DFT results

compound	space group	method	bulk elastic modulus [GPa]	lab value
PtSrO3	Cmcm, no. 63	r2SCAN	163	-
FeCoPt7	P312	r2SCAN	247	-
NbVO10As2	P4/n, no. 85	r2SCAN+D4	55	-
Os2Re3Ta4Lu	R-3m, no. 166	r2SCAN	270	-
Y9Rh4Pd23	P4/mmm	r2SCAN	142	-
Nd5B4C4S5	Cmce, no. 64	r2SCAN+rVV10	118	-
Al2Sc8CsN3Te2	P4/mmm, no. 123	r2SCAN	59	-
SnZr7O16	P-1, no. 2	r2SCAN	191	-
MgSnS2	R-3m	r2SCAN+rVV10	70	-
OsMoB4	Pmmn, no. 59	r2SCAN	325	-
LiMg14Ni4TcO20	P2/m	r2SCAN+U	173	-
Ba3O4	I4/mmm, no. 139	r2SCAN	66	-
aluminum diboride	P6/mmm, no. 191	r2SCAN	194	bulk modulus 170 GPa
CsPt8Si8	P-1	r2SCAN	130	-
LiSrScN2	P21/c	r2SCAN	82	-
tantalum phosphide	P63/mmc, no. 194	r2SCAN	210	TaP (I41md): bulk modulus 225 GPa (synchrotron XRD in a diamond anvil cell)
KH2S3	P1, no. 1	r2SCAN+rVV10	12	-
MoAs2S	P-1, no. 2	r2SCAN	64	-
PtNiCs4As4	Amm2, no. 38	r2SCAN	20	-
SbB4As3O16	R3, no. 146	r2SCAN	29	-
Sn10Ga3Zn3Ni8	R3m, no. 160	r2SCAN	103	-
Ir3PtSn4	R3	r2SCAN	151	-
Sc29Y2BaS32	P4/mmm, no. 123	r2SCAN	101	-
Mn5GeB2	I4/mcm, no. 140	r2SCAN	127	-
AlW3Si	P4/nmm, no. 129	r2SCAN	241	-
PtSr4BO3N	P4/nmm, no. 129	r2SCAN+rVV10	108	-
ScBiO4	P4/m, no. 83	r2SCAN	84	-
Pt13Te23	P31m, no. 157	r2SCAN+rVV10	67	-
TiFe8O14	R3, no. 146	r2SCAN+U	204	-
Ni16Ge15Sb	Pm, no. 6	r2SCAN	142	-
Sn2AgRh5	C2/m, no. 12	r2SCAN	196	-
Ni2V5Ge	Pmm2, no. 25	r2SCAN	207	-